Simulation summary

Task: estimate the PBE result for Ti₃Si₃S₂O₂ [C2].
Answer: cell volume per atom 15 Å³/atom

Q: What does SevenNet-0+D3(BJ) (machine-learned potential) give for RbNaBi₂O₄ [C2] (remark: doubtful: it relaxed to a cell whose proportions differ from the given one's by over 8%)?
A: The cell volume per atom is 19 Å³/atom.

Task: estimate the PBEsol result for Ce₂CdHgO₆ [R32] (+3.6% biaxial strain in the (11-20) plane).
Answer: cell volume per atom 16 Å³/atom

Task: estimate the PBEsol result for TlBiMo₂O₆ [Pmm2].
Answer: cell volume per atom 13 Å³/atom

Task: estimate the MACE-MPA-0+D3(BJ) (machine-learned potential) result for La₂PbSnO₆ [R3̄] (+1% biaxial strain in the (0001) plane).
Answer: cell volume per atom 16 Å³/atom

Task: estimate the PET-MAD-S 1.6 (machine-learned potential) result for MgZnO2 [P3m1] (+1% biaxial strain in the (0001) plane).
Answer: cell volume per atom 12 Å³/atom

Task: estimate the optB86b-vdW result for SiGe [P63/mmc].
Answer: cell volume per atom 18 Å³/atom

Task: estimate the SevenNet-0 (machine-learned potential) result for PtNi₃Ge₂Si₂ [Pm] (+1% uniaxial strain along [010]).
Answer: cell volume per atom 14 Å³/atom

Task: estimate the PBE result for InN [F-43m].
Answer: cell volume per atom 16 Å³/atom
Experiment gives InN (P63mc) a volume of 15.39 Å³/atom (diffraction).

Q: What does PBEsol+U give for ordered W₀.₅Mo₀.₅O₃ [Fm3̄m] (+1% biaxial strain in the (001) plane)?
A: The cell volume per atom is 14 Å³/atom.

Task: estimate the LDA result for K₂RbBiI₆ [Fm3̄m].
Answer: cell volume per atom 49 Å³/atom

Q: What does PET-OMAD-S (machine-learned potential) give for Y3Al2BN6 [P3m1]?
A: The cell volume per atom is 13 Å³/atom.

Task: estimate the PBEsol result for CsRbSnClI5 [Imm2].
Answer: cell volume per atom 41 Å³/atom

Task: estimate the PBE result for Sn₇Si₅ [P3m1] (-1% biaxial strain in the (0001) plane).
Answer: cell volume per atom 29 Å³/atom

Task: estimate the PBE result for Ag₂NiSn [Pm] (+2.4% biaxial strain in the (001) plane).
Answer: cell volume per atom 18 Å³/atom

Q: What does PBEsol give for tetragonal perovskite BaTiO₃?
A: The cell volume per atom is 13 Å³/atom.
In experiments on it, the volume is 12.86 Å³/atom (diffraction).